## SnGeSeTe (space group Pm), +1.5% biaxial strain in the (001) plane
r2SCAN+rVV10 results
length of lattice vector a: 4.795 Å
b: 4.165 Å
c-axis length: 11.46 Å
crystallographic density Dx: 5.774 g cm⁻³
average distance from each atom to its closest neighbor: 2.704 Å
minimum first-shell distance around Ge: 2.519 Å

## h-boron nitride (space group P63/mmc)
r2SCAN+rVV10 results
length of lattice vector a: 2.501 Å
c-axis length: 6.532 Å
crystallographic density Dx: 2.329 g cm⁻³
average distance from each atom to its closest neighbor: 1.444 Å
measured: a = 2.504, c = 6.666 Å (hexagonal (h-BN)), density 2.25 g/cm³ (hexagonal, theoretical)

## Zr2Ti3Ge4 (space group P21/c), at 2 GPa
r²SCAN results
length of lattice vector a: 6.917 Å
b: 6.902 Å
c-axis length: 6.747 Å
crystallographic density Dx: 6.757 g cm⁻³
average distance from each atom to its closest neighbor: 2.588 Å
minimum first-shell distance around Ti: 2.528 Å

## BaAu (space group Pnma), under uniaxial strain of +0.75% in the [010] direction
r²SCAN results
length of lattice vector a: 8.323 Å
b: 5.032 Å
c-axis length: 6.388 Å
crystallographic density Dx: 8.300 g cm⁻³
average distance from each atom to its closest neighbor: 3.275 Å
minimum first-shell distance around Ba: 3.405 Å
measured: BaAu (Pnma): a = 8.331, b = 4.931, c = 6.393 Å (diffraction, on the paper's own axes)

## VRu3 (space group Pm-3m)
r²SCAN results
length of lattice vector a: 3.775 Å
crystallographic density Dx: 10.93 g cm⁻³
average distance from each atom to its closest neighbor: 2.669 Å

## FeCo3Pt (space group P21/m), +1.5% (001) biaxial strain
GGA-PBEsol results
length of lattice vector a: 5.761 Å
b: 3.651 Å
c-axis length: 5.622 Å
crystallographic density Dx: 12.01 g cm⁻³
average distance from each atom to its closest neighbor: 2.437 Å
minimum first-shell distance around Co: 2.402 Å

## Cs4Ca4AsPSb2 (space group Aem2), at a pressure of 3 GPa
r²SCAN results
length of lattice vector a: 10.22 Å
b: 10.22 Å
c-axis length: 16.41 Å
crystallographic density Dx: 4.035 g cm⁻³
average distance from each atom to its closest neighbor: 3.146 Å
minimum first-shell distance around Cs: 3.596 Å

## Ag12Al5Sn (space group P-62m)
r²SCAN results
remark: doubtful: the k-mesh, or the interpolation on it, may be too coarse
length of lattice vector a: 7.765 Å
c-axis length: 5.883 Å

## Zr3Ti3N (space group P1), at 3 GPa
r²SCAN results
length of lattice vector a: 4.904 Å
b: 5.194 Å
c-axis length: 5.464 Å
crystallographic density Dx: 5.795 g cm⁻³
average distance from each atom to its closest neighbor: 2.140 Å
minimum first-shell distance around Zr: 2.209 Å

## rhombohedral perovskite lanthanum gallate
GGA-PBEsol results
length of lattice vector a: 5.526 Å
c-axis length: 13.27 Å
crystallographic density Dx: 7.283 g cm⁻³
average distance from each atom to its closest neighbor: 2.060 Å
measured: a = 5.543, c = 13.433 Å (diffraction); LaGaO3 (perovskite, Pnma): density 7.208 g/cm³ (from unit-cell volume)

## Sc3CrHf3N8 (space group R-3m)
GGA-PBEsol results
length of lattice vector a: 6.228 Å
c-axis length: 15.35 Å
crystallographic density Dx: 8.062 g cm⁻³
average distance from each atom to its closest neighbor: 2.139 Å

## Au2CuIn (space group I4/mmm)
r²SCAN results
length of lattice vector a: 4.227 Å
c-axis length: 7.599 Å
crystallographic density Dx: 14.00 g cm⁻³
average distance from each atom to its closest neighbor: 2.842 Å

## Ti2FeIr2PdZnGa (space group I212121), under uniaxial strain of +1.2% in the [100] direction
GGA-PBEsol results
length of lattice vector a: 5.828 Å
b: 5.889 Å
c-axis length: 12.73 Å
crystallographic density Dx: 11.82 g cm⁻³
average distance from each atom to its closest neighbor: 2.580 Å
minimum first-shell distance around Zn: 2.590 Å

## LaPtAlGe (space group Cmcm)
r²SCAN results
length of lattice vector a: 4.345 Å
b: 17.98 Å
c-axis length: 4.313 Å
crystallographic density Dx: 8.547 g cm⁻³
average distance from each atom to its closest neighbor: 2.682 Å
minimum first-shell distance around Ge: 2.466 Å

## MgCd2ZnTe4 (space group Pmm2)
HSE results
length of lattice vector a: 4.539 Å
b: 9.106 Å
c-axis length: 6.432 Å
crystallographic density Dx: 5.153 g cm⁻³
average distance from each atom to its closest neighbor: 2.741 Å

## GaB2As3 (space group P63mc), +0.5% (0001) biaxial strain
r²SCAN results
length of lattice vector a: 3.582 Å
c-axis length: 17.99 Å
crystallographic density Dx: 5.250 g cm⁻³
average distance from each atom to its closest neighbor: 2.142 Å
minimum first-shell distance around As: 2.079 Å
first-shell As bond distance (max.): 2.432 Å

## GdYP2 (space group R-3m), -1.2% (0001) biaxial strain
GGA-PBEsol results
length of lattice vector a: 3.932 Å
c-axis length: 19.69 Å
crystallographic density Dx: 5.822 g cm⁻³
average distance from each atom to its closest neighbor: 2.798 Å
minimum first-shell distance around P: 2.796 Å
first-shell P bond distance (max.): 2.806 Å

## AsTe (space group C2/c), at 3 GPa
r2SCAN+D3(BJ) results
length of lattice vector a: 10.17 Å
b: 9.095 Å
c-axis length: 9.614 Å
crystallographic density Dx: 6.220 g cm⁻³
average distance from each atom to its closest neighbor: 2.574 Å
mean distance between the tellurium site and the 2 closest atoms: 2.631 Å

## AuCu2GaS4 (space group I-42m)
r²SCAN results
length of lattice vector a: 5.398 Å
c-axis length: 10.48 Å
crystallographic density Dx: 5.675 g cm⁻³
average distance from each atom to its closest neighbor: 2.294 Å

## MnSn2TaO8 (space group Cmmm)
r²SCAN results
length of lattice vector a: 6.567 Å
b: 6.686 Å
c-axis length: 6.318 Å
crystallographic density Dx: 7.198 g cm⁻³
average distance from each atom to its closest neighbor: 1.980 Å

## ZrPtS4 (space group P2/m), +2% biaxial strain in the (100) plane
r2SCAN+D3(BJ) results
length of lattice vector a: 5.674 Å
b: 3.687 Å
c-axis length: 6.036 Å
crystallographic density Dx: 5.454 g cm⁻³
average distance from each atom to its closest neighbor: 2.455 Å
minimum first-shell distance around Zr: 2.568 Å

## Cu4Zn2SiGeS8 (space group C2), under uniaxial strain of +2% in the [010] direction
HSE results
length of lattice vector a: 7.478 Å
b: 10.67 Å
c-axis length: 7.484 Å
crystallographic density Dx: 4.128 g cm⁻³
average distance from each atom to its closest neighbor: 2.240 Å
minimum first-shell distance around S: 2.148 Å

## C6H8N8O8 (space group C2/m), at a pressure of 1.5 GPa
HSE06+D3 results
length of lattice vector a: 12.16 Å
b: 9.669 Å
c-axis length: 5.050 Å
crystallographic density Dx: 1.968 g cm⁻³
average distance from each atom to its closest neighbor: 1.195 Å
minimum first-shell distance around N: 1.015 Å
measured: C6H8N8O8 (C2/m): a = 12.194, b = 9.883, c = 5.213 Å (294 K, X-ray diffraction, on the paper's own axes)

## Ca2IrZnC (space group P4/mmm), at a pressure of 5 GPa
r²SCAN results
length of lattice vector a: 4.959 Å
c-axis length: 3.817 Å
crystallographic density Dx: 6.186 g cm⁻³
average distance from each atom to its closest neighbor: 2.381 Å
minimum first-shell distance around Ir: 1.909 Å
first-shell Ir bond distance (max.): 1.909 Å